First-principles data

formula & space group & system & theory & remark & result & observed \\
\hline
ordered Mg$_{0.75}$Zn$_{0.25}$O & Pm-3m & - & r2SCAN & - & shear modulus 119 GPa; Young's modulus 290 GPa & - \\
Cu$_3$InO$_6$ & R-3m & - & r2SCAN & the magnetic order is undecided & largest atomic moment 0.07 μB; magnetisation 0.00 T; size of the spin polarisation at Fermi level 61 %; lead of parallel spins over the best other order 0.0 meV per magnetic atom & - \\
Li$_5$Ni$_4$N$_4$ & P-6m2 & (11-20) surface plane, no spin & r2SCAN & - & work function 3.56 eV & - \\
Cs$_{40}$Na$_{10}$CrAg$_9$Bi$_{20}$ & P-1 & - & r2SCAN & - & calculated band gap 0.49 eV & - \\
antipolar orthorhombic ZrO$_2$ & - & - & PBEsol & - & calculated least direct gap 3.88 eV & ZrO2 (monoclinic, P21/c): smallest direct gap 5.3 eV (electron energy loss spectroscopy) \\
FeRhAl$_2$ & P4/mmm & (102) surface plane & r2SCAN & - & surface energy 2.06 J/m² & - \\
Cd$_5$Fe$_{18}$O$_{32}$ & R3m & - & r2SCAN+U & - & calculated least direct gap 2.19 eV & - \\
LaAlO$_3$ & R-3 & - & r2SCAN & - & volume 12.5 Å³ per atom & LaAlO3 (Pm-3m): volume 11.08 Å³/atom (diffraction) \\
Sc3S4 & C2/m & - & derived from the RPA on formation and cohesion (on r2SCAN's orbitals) & - & heat of formation per weight by the RPA 5.562 kJ/g & - \\
NiAu$_4$S$_3$ & C2/m & - & r2SCAN+rVV10 & - & density 7.87 g/cm³; energy above competing phases 138 meV/atom; cohesive energy 3.73 eV/atom & - \\
CuMn(CO$_3$)$_2$ & P2$_1$/c & - & spin-polarised G₀W₀@HSE06 (with r2SCAN+U's spin-orbit coupling added) & - & splitting of the conduction edge between the spins by G0W0 from HSE06 with spin-orbit coupling 0.00 eV; band gap by G0W0 from HSE06 with spin-orbit coupling 4.64 eV; margin from the conduction edge up to the lowest empty d level by G0W0 from HSE06 with spin-orbit coupling 0.00 eV & - \\
Na$_3$MoO$_4$F & Pnma & - & r2SCAN+rVV10 & - & volume 14.4 Å³ per atom & - \\
Cu$_2$RhIrRe$_2$S$_8$ & I-4 & - & HSE06 & - & Young's modulus 164 GPa; shear modulus 63 GPa; bulk modulus 136 GPa & - \\
Cu$_2$TaO$_3$ & P2/c & - & r2SCAN & - & formation energy -1.82 eV per atom & - \\
Sc$_2$Pd$_5$Bi$_3$ & Pm & - & r2SCAN+rVV10 & - & formation energy -0.63 eV per atom & - \\
CrO2 & Pmmn & - & r2SCAN+rVV10 & - & shear modulus 61 GPa; Young's modulus 148 GPa & - \\